Benchmark for Ba3GdRu2O9 (P63/mmc)

Volume. Calculations give 14.83 Å³/atom with r2SCAN meta-GGA. In the lab it is 14.73 Å³/atom (diffraction).